{"compound": "half-Heusler HfNiSn", "expt.": "volume = 18.77 Å³/atom (diffraction)", "method": "PET-OMAD-S (machine-learned potential)", "volume [Å³/atom]": 18.4}
{"compound": "rock-salt RbCl", "system": "at 0.5 GPa", "expt.": "RbCl (Fm-3m) at ambient pressure: volume = 35.60 Å³/atom (diffraction)", "method": "DFT-PBE", "volume [Å³/atom]": 36.4}